Calculated properties

Formula; Space group; Case; Theory; Remark; Result; experiment
cubic perovskite CdZrO₃; -; -; r2SCAN meta-GGA; -; energy of formation -2.37 eV per atom; -
trigonal HfTi₂CN₂; P3m1, trigonal; -; DFT (PBEsol); -; volume 10.3 Å³ per atom; -
orthorhombic TaMo₂CN₂; Amm2, orthorhombic; -; DFT-LDA; -; density of states within about 0.2 eV of the Fermi level 0.373 states/eV per atom; -
rhombohedral Cd₂SnGeO₆; R3, rhombohedral; -1% biaxial strain in the (0001) plane; HSE06@PBE; -; calculated band gap 2.17 eV; -
cubic Sc₂PtGa; Fm3̄m, cubic; -; DFT (PBE); -; volume 18.6 Å³ per atom; -
CoAgZn2; P4/mmm; +0.5% biaxial strain in the (001) plane; DFT (PBE); without LO-TO splitting; top optical phonon 225 cm⁻¹; -
trigonal CaMn₂Te₃; P3̄m1, trigonal; -; DFT (PBEsol); not the ground state; "density of states within about 0.2 eV of the Fermi level 0.442 states/eV per atom; spin polarisation near the Fermi level 17.46 %; largest spin moment on one atom 4.056 μB"; -
monoclinic Li₂TaNbO₆; C2, monoclinic; -; SevenNet-l3i5+D3(BJ) (machine-learned potential); without LO-TO splitting; top optical phonon 743 cm⁻¹; -
monoclinic Ti₄Pt₃NiSi₈; Pm, monoclinic; +2% uniaxial strain along [001]; PET-OMat-S (machine-learned potential); -; volume 15.4 Å³ per atom; -
Hf2ZrTiO8; Pmm2; +1% biaxial strain in the (001) plane; MACE-MPA-0 (machine-learned potential); -; "energy relative to the unstrained cell 1.191 meV/atom; mean in-plane stress, positive in tension 0.936 GPa"; -
cubic MnSi; P2₁3, cubic; on the lattice of MnGe; DFT-LDA; -; "density of states within about 0.2 eV of the Fermi level 0.426 states/eV per atom; spin polarisation near the Fermi level -37.90 %; largest spin moment on one atom 2.299 μB"; unstrained MnSi (B20, P213): ordered moment 0.4 μB (for Mn, approximate, low-temperature helical phase)
hexagonal SiO₂; P6₂22, hexagonal; +1.5% shear strain between [11-20] and [1-100]; HSE06@PBE; -; calculated smallest direct gap 7.561 eV; unstrained SiO2 (P42/mnm): optical gap 8.75 eV (single crystal, 290 K, optical absorption threshold)
orthorhombic KNaNiF₄; Fmm2, orthorhombic; -; PET-OMat-S+D3(BJ) (machine-learned potential); -; volume 14.1 Å³ per atom; -
Si8CGe7; C2; +0.75% biaxial strain in the (001) plane; DFT (PBEsol); -; "energy relative to the unstrained cell 1.225 meV/atom; mean in-plane stress, positive in tension 1.375 GPa"; -
GeGa2Te4; I-4m2; -; PET-MAD-S 1.6 (machine-learned potential); without LO-TO splitting; top optical phonon 203 cm⁻¹; -
orthorhombic In₂AlN₃; Cmc2₁, orthorhombic; -; HSE06@PBE; -; calculated band gap 1.74 eV; -